Simulation summary

At the LDA level, Pb2Ti4O9ClF (#8) shows an average volume per atom of 13.1 Å3/atom.

At the r2SCAN level, BaCuSn2 (Cmcm) shows an average volume per atom of 27.4 Å3/atom.

According to SevenNet-l3i5 (machine-learned potential), CoPd2Ni4 (R3m) has an average volume per atom of 12.3 Å3/atom.

According to r²SCAN+D3(BJ), SnAs (P63/mmc) has an average volume per atom of 23.8 Å3/atom.

According to PBEsol, Cr4AuGeC2 (P-6m2) has an average volume per atom of 11.1 Å3/atom.

According to OFR2, Mg2YAg (#44) has an average volume per atom of 21.6 Å3/atom.

At the PBEsol level, Sn2SbTeSe3 (#5) shows an average volume per atom of 29.0 Å3/atom.

At the r2SCAN level, Hf5Ru4In (#123) shows an average volume per atom of 17.9 Å3/atom.

Measurements on NaMgSb (P4/nmm) find a volume of 27.57 Å³/atom (diffraction). According to SevenNet-l3i5 (machine-learned potential), NaMgSb (#129) has an average volume per atom of 27.8 Å3/atom.

Measurements on Li2CdGeS4 (Pmn21) find a volume of 21.10 Å³/atom (296 K, diffraction). At the SevenNet-l3i5 (machine-learned potential) level, Li2CdGeS4 (#31) shows an average volume per atom of 21.9 Å3/atom.

At the r2SCAN level, V4Ni5 (I4/mmm) shows an average volume per atom of 11.6 Å3/atom.

At the HSE06 level, BaPb3Se3S (#139) shows an average volume per atom of 30.5 Å3/atom.

According to r2SCAN, Ni3RhAg2Cu6 (#107) has an average volume per atom of 12.4 Å3/atom.

At the mBEEF level, ScPtCuSn (#216) shows an average volume per atom of 16.7 Å3/atom.

According to PBEsol, Ni5Al2In (#65) has an average volume per atom of 12.2 Å3/atom.

According to PBEsol, Ru3Co5 (#25) has an average volume per atom of 11.5 Å3/atom.

According to rVV10, NiNb2S4Se2 (#12) has an average volume per atom of 20.4 Å3/atom.

Measurements on Fe3Ge (P63/mmc) find a volume of 12.21 Å³/atom (diffraction). At the SevenNet-0 (machine-learned potential) level, Fe3Ge (#225) shows an average volume per atom of 11.8 Å3/atom.

At the r²SCAN+D3(BJ) level, LuSbI6 (C2) shows an average volume per atom of 41.9 Å3/atom.

At the PET-MAD-S 1.6 (machine-learned potential) level, Li2CdGe (#225) shows an average volume per atom of 16.3 Å3/atom.

According to HSE06, Cu2ZnGeS2Se2 (P1) has an average volume per atom of 20.4 Å3/atom.

According to PBEsol, Ti3ZnAl2 (#123) has an average volume per atom of 15.4 Å3/atom.

As measured, BaGe2 (I41/amd) has a volume of 27.93 Å³/atom (diffraction). According to PBEsol, BaGe2 (#191) has an average volume per atom of 27.2 Å3/atom.

When PtZn (P4/mmm) is measured, the volume is 14.40 Å³/atom (diffraction). At the LDA level, PtZn (#59) shows an average volume per atom of 13.8 Å3/atom.

According to HSE06, NaLiZnTe2 (#156) has an average volume per atom of 26.5 Å3/atom.

According to PBEsol, ordered InTe0.4Se0.2S0.4 (#166) has an average volume per atom of 25.2 Å3/atom.

At the HSE06 level, AlMgZnSbO6 (#146) shows an average volume per atom of 10.0 Å3/atom.

According to PBEsol, ordered FeCoPd2As0.5P1.5 (#42) has an average volume per atom of 12.6 Å3/atom.

According to r2SCAN, Ba2Pt3Cu (#166) has an average volume per atom of 20.9 Å3/atom.

At the HSE06 level, Mn5PtC2 (#71) shows an average volume per atom of 12.5 Å3/atom.

At the PBEsol level, Sc2In2Al3N7 (#8) shows an average volume per atom of 10.5 Å3/atom.

According to MACE-MPA-0 (machine-learned potential), NbAu5 (#10) (remark: doubtful: it relaxed to a cell whose proportions differ from the given one's by over 8%) has an average volume per atom of 18.1 Å3/atom.